First-principles data

- Mg4AgCu(100) surface (I422), 6.5 Å film: HISS theoretical VBM–CBM gap 0.0 eV
- LaPdHg(10-10) surface (P-62m), 13.4 Å film: r2SCAN work function 3.1 eV
- wurtz-kesterite Li2ZnGeSe4: r2SCAN unit cell dimension a 6.592 Å, cell length b 6.886 Å, unit-cell edge length c 10.56 Å; vs experiment: a = 6.551, b = 6.859 Å (single crystal, 296 K, single-crystal X-ray diffraction, on the paper's own axes)
- Al3BP2As2 (Pmm2), neutral P_B center, 72-atom cell: r2SCAN+D4 theoretical energy gap between occupied and unoccupied states 0.000 eV